Calculated properties

Compound; Symmetry; Theory; Result; lab value
ordered Si2Sn0.5Ge0.5C; Pm, no. 6; PBE; "volumetric mass density 3.997 g/cm^3; average distance from each atom to its closest neighbor 2.059 angstrom; cell parameter a 5.141 angstrom; b-axis lattice constant 3.635 angstrom; length of lattice vector c 7.285 angstrom; conventional unit-cell parameter β 90.36 degrees"; -
Mg2ZnCdCl8; P-1; PBE+D3(BJ); "volumetric mass density 3.095 g/cm^3; average distance from each atom to its closest neighbor 2.506 angstrom; cell parameter a 6.233 angstrom; b-axis lattice constant 7.333 angstrom; length of lattice vector c 7.336 angstrom; mean Cd–neighbor distance (6 nearest neighbors) 2.619 angstrom"; -
PbCd5SeS4Te; Cm, no. 8; PBEsol; "volumetric mass density 5.519 g/cm^3; average distance from each atom to its closest neighbor 2.575 angstrom; cell parameter a 14.51 angstrom; b-axis lattice constant 4.299 angstrom; length of lattice vector c 12.23 angstrom; conventional unit-cell parameter β 119.5 degrees"; -
Si2As3PO14; P1, no. 1; PBEsol; "volumetric mass density 4.269 g/cm^3; average distance from each atom to its closest neighbor 1.659 angstrom; cell parameter a 4.494 angstrom; b-axis lattice constant 6.492 angstrom; length of lattice vector c 7.387 angstrom; mean P–neighbor distance (4 nearest neighbors) 1.544 angstrom"; -
Hf2Zr2Si4Se3S; I4mm; PBE; "volumetric mass density 6.895 g/cm^3; average distance from each atom to its closest neighbor 2.654 angstrom; cell parameter a 5.027 angstrom; length of lattice vector c 17.55 angstrom; mean S–neighbor distance (5 nearest neighbors) 2.837 angstrom; mean Se–neighbor distance (5 nearest neighbors) 2.868 angstrom"; -
ordered Ba0.25Ca0.75ZrO3; P-42m, no. 111; r2SCAN; "volumetric mass density 4.960 g/cm^3; average distance from each atom to its closest neighbor 2.177 angstrom; cell parameter a 5.723 angstrom; length of lattice vector c 8.323 angstrom; mean Ba–neighbor distance (12 nearest neighbors) 2.952 angstrom; mean Ca–neighbor distance (12 nearest neighbors) 2.892 angstrom"; -
Li12Cl9IBr2; C2/m; PBE; "volumetric mass density 2.571 g/cm^3; average distance from each atom to its closest neighbor 2.578 angstrom; cell parameter a 6.493 angstrom; b-axis lattice constant 11.25 angstrom; length of lattice vector c 12.38 angstrom; conventional unit-cell parameter β 100.1 degrees"; -
NiPt2Pd3Si3 (nickel platinum palladium silicide); Amm2, no. 38; PBEsol; "volumetric mass density 11.61 g/cm^3; average distance from each atom to its closest neighbor 2.403 angstrom; cell parameter a 3.458 angstrom; b-axis lattice constant 11.16 angstrom; length of lattice vector c 6.315 angstrom; mean Pt–neighbor distance (4 nearest neighbors) 2.515 angstrom"; -
ordered Si0.875Ge0.125; R3, no. 146; r2SCAN; "volumetric mass density 3.002 g/cm^3; average distance from each atom to its closest neighbor 2.330 angstrom; cell parameter a 9.448 angstrom; length of lattice vector c 5.779 angstrom; mean Si–neighbor distance (4 nearest neighbors) 2.382 angstrom; mean Ge–neighbor distance (4 nearest neighbors) 2.420 angstrom"; -
ordered Cd0.5Hg0.5Te0.875Se0.125; P3m1, no. 156; PBEsol; "volumetric mass density 6.850 g/cm^3; average distance from each atom to its closest neighbor 2.765 angstrom; cell parameter a 9.126 angstrom; length of lattice vector c 7.476 angstrom; mean Te–neighbor distance (4 nearest neighbors) 2.816 angstrom; mean Se–neighbor distance (4 nearest neighbors) 2.676 angstrom"; -
Rb2AgInCl6 double perovskite; Fm-3m, no. 225; PBE; "volumetric mass density 3.433 g/cm^3; average distance from each atom to its closest neighbor 2.807 angstrom; cell parameter a 10.55 angstrom; mean Rb–neighbor distance (12 nearest neighbors) 3.730 angstrom"; -
Al12As9SbP2; Pm, no. 6; PBE; "volumetric mass density 3.476 g/cm^3; average distance from each atom to its closest neighbor 2.453 angstrom; cell parameter a 7.014 angstrom; b-axis lattice constant 8.112 angstrom; length of lattice vector c 9.922 angstrom; conventional unit-cell parameter β 90.07 degrees"; -
intermetallic AuCo2NiSn4; P2/m, no. 10; PBEsol; "volumetric mass density 9.881 g/cm^3; average distance from each atom to its closest neighbor 2.553 angstrom; cell parameter a 5.182 angstrom; b-axis lattice constant 3.889 angstrom; length of lattice vector c 7.076 angstrom; conventional unit-cell parameter β 91.02 degrees"; -
BaCu2Bi2O8; R-3; PBEsol; "volumetric mass density 7.138 g/cm^3; average distance from each atom to its closest neighbor 2.081 angstrom; cell parameter a 5.263 angstrom; length of lattice vector c 23.58 angstrom; mean Cu–neighbor distance (6 nearest neighbors) 2.009 angstrom"; -
Ge2BiSbTe4Se; Cm, no. 8; PBE; "volumetric mass density 6.092 g/cm^3; average distance from each atom to its closest neighbor 2.810 angstrom; cell parameter a 13.85 angstrom; b-axis lattice constant 6.043 angstrom; length of lattice vector c 9.780 angstrom; conventional unit-cell parameter β 134.8 degrees"; -
MoAs2; C2/m; PBEsol; "volumetric mass density 8.195 g/cm^3; average distance from each atom to its closest neighbor 2.536 angstrom; cell parameter a 9.051 angstrom; b-axis lattice constant 3.280 angstrom; length of lattice vector c 7.682 angstrom; conventional unit-cell parameter β 119.1 degrees"; a = 9.07, b = 3.3, c = 7.73 Å (powder, X-ray diffraction, on the paper's own axes)
Bi4SeS3I4; Pm, no. 6; r2SCAN; "volumetric mass density 6.293 g/cm^3; average distance from each atom to its closest neighbor 2.819 angstrom; cell parameter a 8.836 angstrom; b-axis lattice constant 4.212 angstrom; length of lattice vector c 10.77 angstrom; conventional unit-cell parameter β 90.55 degrees"; -
Be2MgZn2O5 (beryllium magnesium zinc oxide); Cm, no. 8; PBEsol; "volumetric mass density 4.386 g/cm^3; average distance from each atom to its closest neighbor 1.760 angstrom; cell parameter a 16.06 angstrom; b-axis lattice constant 2.984 angstrom; length of lattice vector c 4.138 angstrom; conventional unit-cell parameter β 104.9 degrees"; -
spinel MgRh2O4; -; PBE; "volumetric mass density 6.096 g/cm^3; average distance from each atom to its closest neighbor 2.036 angstrom; cell parameter a 8.622 angstrom; mean Mg–neighbor distance (4 nearest neighbors) 2.022 angstrom"; a = 8.51 Å (spinel)
ZrSiN2O; Cc; PBEsol; "volumetric mass density 3.535 g/cm^3; average distance from each atom to its closest neighbor 1.731 angstrom; cell parameter a 10.12 angstrom; b-axis lattice constant 5.670 angstrom; length of lattice vector c 5.347 angstrom; conventional unit-cell parameter β 91.31 degrees"; -
CaGa2Si2 (calcium gallium silicide); I4/mmm, no. 139; PBE; "volumetric mass density 3.902 g/cm^3; average distance from each atom to its closest neighbor 2.686 angstrom; cell parameter a 4.563 angstrom; length of lattice vector c 9.636 angstrom; mean Ga–neighbor distance (5 nearest neighbors) 2.547 angstrom; mean Si–neighbor distance (5 nearest neighbors) 2.693 angstrom"; -
C5Si3; P3m1; PBE; "volumetric mass density 3.164 g/cm^3; average distance from each atom to its closest neighbor 1.773 angstrom; cell parameter a 2.985 angstrom; length of lattice vector c 9.817 angstrom; mean C–neighbor distance (4 nearest neighbors) 1.816 angstrom"; -
ordered In0.5Al0.5P0.5Sb0.375As0.125; Cm, no. 8; PBEsol; "volumetric mass density 4.452 g/cm^3; average distance from each atom to its closest neighbor 2.482 angstrom; cell parameter a 14.56 angstrom; b-axis lattice constant 8.405 angstrom; length of lattice vector c 8.428 angstrom; conventional unit-cell parameter β 125.1 degrees"; -
ordered Zn0.25Cd0.75S0.75Se0.25; Cm, no. 8; PBEsol; "volumetric mass density 4.970 g/cm^3; average distance from each atom to its closest neighbor 2.443 angstrom; cell parameter a 15.13 angstrom; b-axis lattice constant 4.066 angstrom; length of lattice vector c 7.098 angstrom; conventional unit-cell parameter β 117.9 degrees"; -
Gd4Lu3ScO12 (gadolinium lutetium scandium oxide); P-1, no. 2; PBE; "volumetric mass density 8.403 g/cm^3; average distance from each atom to its closest neighbor 2.191 angstrom; cell parameter a 5.625 angstrom; b-axis lattice constant 5.890 angstrom; length of lattice vector c 8.296 angstrom; mean Sc–neighbor distance (6 nearest neighbors) 2.143 angstrom"; -
MnAsPO6; P312, no. 149; PBEsol; "volumetric mass density 4.803 g/cm^3; average distance from each atom to its closest neighbor 1.788 angstrom; cell parameter a 4.695 angstrom; length of lattice vector c 4.652 angstrom; mean P–neighbor distance (6 nearest neighbors) 1.721 angstrom; mean As–neighbor distance (6 nearest neighbors) 1.850 angstrom"; -
VNbC2 (vanadium niobium carbide); C2/m, no. 12; PBEsol; "volumetric mass density 7.019 g/cm^3; average distance from each atom to its closest neighbor 2.104 angstrom; cell parameter a 13.28 angstrom; b-axis lattice constant 3.043 angstrom; length of lattice vector c 6.061 angstrom; conventional unit-cell parameter β 103.3 degrees"; -
ordered Sn0.5Ge0.5S1.25Se0.75; Cm, no. 8; PBEsol; "volumetric mass density 4.830 g/cm^3; average distance from each atom to its closest neighbor 2.485 angstrom; cell parameter a 12.53 angstrom; b-axis lattice constant 7.129 angstrom; length of lattice vector c 7.347 angstrom; conventional unit-cell parameter β 125.2 degrees"; -
NaLiCu2TiSe4; P-42m, no. 111; PBE; "volumetric mass density 3.981 g/cm^3; average distance from each atom to its closest neighbor 2.495 angstrom; cell parameter a 5.827 angstrom; length of lattice vector c 6.397 angstrom; mean Cu–neighbor distance (4 nearest neighbors) 2.488 angstrom; mean Li–neighbor distance (4 nearest neighbors) 2.663 angstrom"; -
Mo3RuSi4 (molybdenum ruthenium silicide); P-6m2, no. 187; PBEsol; "volumetric mass density 7.378 g/cm^3; average distance from each atom to its closest neighbor 2.469 angstrom; cell parameter a 6.075 angstrom; length of lattice vector c 3.530 angstrom; mean Ru–neighbor distance (6 nearest neighbors) 2.443 angstrom; mean Mo–neighbor distance (6 nearest neighbors) 2.504 angstrom"; -
ordered Al0.125Ga0.875As0.5Sb0.5; P3m1, no. 156; r2SCAN; "volumetric mass density 5.219 g/cm^3; average distance from each atom to its closest neighbor 2.514 angstrom; cell parameter a 8.337 angstrom; length of lattice vector c 6.882 angstrom; mean Ga–neighbor distance (4 nearest neighbors) 2.562 angstrom; mean Al–neighbor distance (4 nearest neighbors) 2.573 angstrom"; -
Na3PSe4; P-421c; PBEsol; "volumetric mass density 3.641 g/cm^3; average distance from each atom to its closest neighbor 2.499 angstrom; cell parameter a 7.222 angstrom; length of lattice vector c 7.273 angstrom; mean P–neighbor distance (4 nearest neighbors) 2.231 angstrom"; -